Task: estimate the HSE06 result for orthorhombic germanium monosulfide (Pnma, no. 62).
Answer: calculated band gap 1.44 eV
Experimentally, GeS (Pnma) has a band gap of 1.65 eV.

Q: What does r2SCAN give for AlB2-type beryllium diboride?
A: The density is 2.38 g/cm³, the energy above competing phases is 253 meV/atom, the cohesive energy is 5.25 eV/atom and the states at Fermi level is 0.15 per eV per atom.
In experiments on BeB2 (phase not stated), the density is 2.42 g/cm³ (theoretical density).

Q: What does r2SCAN+rVV10 give for HgIn4P5 (I-4, no. 82)?
A: The density is 5.35 g/cm³, the energy above competing phases is 108 meV/atom, the cohesive energy is 3.08 eV/atom and the states at Fermi level is 0.34 per eV per atom.

Task: estimate the r2SCAN+rVV10 result for Sc2ZnAl (Fm-3m, no. 225).
Answer: formation energy -0.45 eV/atom

Q: What does DD-RSH-CAM give for SiO2 (silica) (Ibam, no. 72)?
A: The calculated excess of the least direct gap over the band gap by DD-RSH-CAM is 0.20 eV.

Task: estimate the Boltzmann transport at a constant relaxation time (r2SCAN's bands fitted to HSE06's, without spin-orbit coupling) result for Bi2Te3 (bismuth telluride) (Fddd, no. 70) (temperature: 600, bands: hse06, doping: 19).
Answer: Seebeck coefficient with 10¹⁹ electrons per cm³ at 600 K from the bands alone -298 μV/K, conductivity mass with 10¹⁹ electrons per cm³ at 600 K 0.10 mₑ, complexity factor with 10¹⁹ electrons per cm³ at 600 K 10.5, peak power factor with electrons at 600 K for 10 fs 34.7 μW/(cm K²), peak power factor with electrons at 600 K for 10 fs along the best axis 99.2 μW/(cm K²) and ratio of the best axis's peak power factor with electrons at 600 K to the worst axis's at that doping 1000

Task: estimate the r2SCAN result for Hf2Zr2Os2PdPtSb4 (Pmm2, no. 25).
Answer: shear modulus 70 GPa and Young's modulus 181 GPa

Q: What does r2SCANh, of the electrons alone, at long wavelengths give for Ga4Al2P4S3 (Cmc21)?
A: The birefringence is 0.145 and the refractive index is 2.565.

Task: estimate the HSE06 with spin-orbit coupling result for AgBiTi2O6 (R3, no. 146).
Answer: linear coefficient of the conduction edge's spin splitting in HSE06 0.48 eV Å, overall share of the conduction edge's spins on one axis in HSE06 50 %, excess of the least direct gap over the band gap with spin-orbit coupling in HSE06 0.22 eV, overall share of the valence edge's spins on one axis in HSE06 35 %, valley splitting of the valence edge in HSE06 0.000 meV and share of Rashba's pattern in the conduction edge's spins in HSE06 39 %

Task: estimate the HSE06 result for KNa8V3O3S9 (Cmc21).
Answer: volume 22.1 Å³/atom

Task: estimate the Meep, on r2SCAN with the gap of HSE06 result for Pb2ScSbO6 (lead scandium antimonate) (R3, no. 146) (gap: HSE06, wavelength: 193, period: 100, width: 30, height: 150).
Answer: wire-grid extinction ratio at 193 nm 41.0 dB and wire-grid transmittance at 193 nm 27 %

Task: estimate the vdW-DF3-opt2 result for HfTe5 (Pmmn).
Answer: calculated band gap 0.00 eV
In the lab, HfTe5 (Cmcm) shows a band gap of 0.01 eV (single crystal, 4.2 K, magneto-infrared Landau level spectroscopy).

Q: What does strained cells' stresses (r2SCAN) give for Cu2HfSe3 (C2/m, no. 12) (temperature: 900, bands: hse06, carriers: holes, doping: 19)?
A: The longitudinal modulus, as AMSET was given it is 89 GPa.

Task: estimate the r2SCAN result for Y3Al5Si (P-62m) (spin-orbit: if heavy).
Answer: logarithmic mean energy of the phonons that couple in r2SCAN, with any correction for spin-orbit coupling 17.3 meV and product of λ and the phonons' mean square energy in r2SCAN, with any correction for spin-orbit coupling 181 meV²

Task: estimate the HSE06 result for ordered Ga0.75Al0.25P (P-43m, no. 215).
Answer: calculated least direct gap 2.31 eV

Q: What does Eliashberg theory (on r2SCAN's linear response, with PBEsol's spin-orbit correction) give for C15 TaV2 (Fd-3m, no. 227) (spin-orbit: if heavy)?
A: The coherence length without defects is 12 nm, the spread of the superconducting gap over the Fermi surface in r2SCAN, with any correction for spin-orbit coupling is 39 % and the product of λ and the phonons' mean square energy in r2SCAN, with any correction for spin-orbit coupling is 483 meV².

Q: What does G0W0 from r2SCAN (with r2SCAN's spin-orbit coupling added) give for Sr8BiSb3Se2 (C2)?
A: The calculated least direct gap by G0W0 with spin-orbit coupling is 1.84 eV and the calculated excess of the least direct gap over the band gap by G0W0 with spin-orbit coupling is 0.00 eV.

Q: What does r2SCAN give for CdZnTeI2 (Imm2, no. 44)?
A: The bulk modulus is 12 GPa.

Task: estimate the r2SCAN with independent particles and HSE06's gap result for Hg2MoO4 (P2/c).
Answer: Abbe number 17.2, spread of the onset of absorption between polarisations 0.31 eV, electronic permittivity by independent particles 4.07, limiting solar efficiency of a film 500 nm thick 0.0 % and absorption coefficient at 589 nm 0.00 per μm

Task: estimate the r2SCAN+rVV10 result for PbInSeI (Pmn21, no. 31).
Answer: net magnetic moment 0.00 μB/atom

Q: What does r2SCAN give for phenakite (beryllium silicate)?
A: The share of the positive part of the expansion at 300 K that modes with a negative Grüneisen parameter cancel, by r2SCAN is 4 % and the mean linear thermal expansion at 300 K in the full quasi-harmonic approximation by r2SCAN is 3.1 10⁻⁶/K.
Measurements on Be2SiO4 (R-3) find a linear thermal expansion coefficient of 6.4 10⁻⁶/K (phenacite).

Task: estimate the PBEsol result for the (001) face of YCoNiSi2 (I-4m2, no. 119).
Answer: surface energy 1.91 J/m2

Task: estimate the r2SCAN result for PaNb3O6 (R-3, no. 148).
Answer: formation energy -2.85 eV/atom

Task: estimate the HSE06 result for GdCuO3 (Pbcm, no. 57).
Answer: calculated least direct gap 2.75 eV and calculated band gap with spin-orbit coupling 2.43 eV

Q: What does HSE06 give for Ca2TaNbO4F2 (Pbcm, no. 57)?
A: The calculated band gap is 2.51 eV.

Task: estimate the HSE06 result for HgIn2Se2 (P-6m2, no. 187).
Answer: calculated least direct gap 1.28 eV and calculated band gap with spin-orbit coupling 1.24 eV

Task: estimate the r2SCAN+rVV10 result for the (101) face of Ag6SiO4(SO4) (I41/amd, no. 141).
Answer: surface energy 0.69 J/m2

Task: estimate the r2SCAN result for Cs3KSn (I-43m, no. 217) (remark: the magnetic order is undecided).
Answer: largest atomic moment 0.03 μB, magnetisation 0.01 T and size of the spin polarisation at Fermi level 27 %

Q: What does r2SCAN give for MgCu2Sn (P63/mmc, no. 194)?
A: The density is 6.89 g/cm³, the energy above competing phases is 99 meV/atom, the cohesive energy is 3.24 eV/atom and the states at Fermi level is 0.20 per eV per atom.

Q: What does an optimally tuned hybrid (PBE-based, with a spin-orbit correction) give for YLF (yttrium lithium fluoride)?
A: The calculated excess of the least direct gap over the band gap, by the optimally tuned hybrid is 0.00 eV.

Q: What does r2SCAN give for CuBeAlO3 (P3m1, no. 156)?
A: The density is 4.63 g/cm³, the energy above competing phases is 6 meV/atom and the cohesive energy is 5.81 eV/atom.

Task: estimate the Boltzmann transport at a constant relaxation time (r2SCAN's bands fitted to HSE06's, with spin-orbit coupling) result for HgCl2 (Cmce) (temperature: 600, bands: hse06, doping: 21).
Answer: peak power factor with electrons at 600 K for 10 fs 8.5 μW/(cm K²), peak power factor with electrons at 600 K for 10 fs along the best axis 9.8 μW/(cm K²), ratio of the best axis's peak power factor with electrons at 600 K to the worst axis's at that doping 1.4, Seebeck coefficient with 10²¹ holes per cm³ at 600 K from the bands alone 192 μV/K, conductivity mass with 10²¹ holes per cm³ at 600 K 2.55 mₑ and complexity factor with 10²¹ holes per cm³ at 600 K 2.3